First-principles data

Formula	Symmetry	Method	Result	lab value
O2 Si1	Cc	GGA-PBEsol	modulus of rigidity (Hill average) 21.20 GPa; Young's modulus (Voigt–Reuss–Hill average) 44.44 GPa; Poisson's ratio νH in the Hill approximation 0.048; polycrystalline longitudinal sound velocity 4.562 km/s; polycrystalline transverse sound velocity 3.143 km/s	O2 Si1 (amorphous): Young's modulus 70 GPa (bulk), Poisson's ratio 0.17 (glass), longitudinal speed of sound 5970 m/s (fused silica), transverse speed of sound 3.76 km/s; O2 Si1 (amorphous, fused quartz): shear modulus 31.2 GPa (298 K)
O1 Sr4 Te3	Pm-3m	GGA-PBEsol	modulus of rigidity (Hill average) 24.67 GPa; Young's modulus (Voigt–Reuss–Hill average) 61.17 GPa; highest phonon frequency at q = 0 for the cell used in the calculation 166.3 cm-1; Poisson's ratio νH in the Hill approximation 0.239; polycrystalline longitudinal sound velocity 3.888 km/s; polycrystalline transverse sound velocity 2.275 km/s	-
cubic VFeSb	-	GGA-PBEsol	modulus of rigidity (Hill average) 64.03 GPa; Young's modulus (Voigt–Reuss–Hill average) 171.6 GPa; elastic stiffness c11 311.1 GPa; elastic stiffness c12 112.5 GPa; elastic stiffness c44 47.38 GPa; highest phonon frequency at q = 0 for the cell used in the calculation 330.2 cm-1	-
zinc-blende ZnSe	F-43m	GGA-PBEsol	modulus of rigidity (Hill average) 29.07 GPa; Young's modulus (Voigt–Reuss–Hill average) 75.97 GPa; elastic stiffness c11 89.88 GPa; elastic stiffness c12 53.30 GPa; elastic stiffness c44 39.66 GPa; Poisson's ratio νH in the Hill approximation 0.307	shear modulus 29.1 GPa, Young's modulus 67 GPa (zincblende), C11 81 GPa (cubic ZnS structure), C12 46.2 GPa, C44 44.05 GPa (cubic, single crystal, 298 K), Poisson's ratio 0.28 (zinc blende)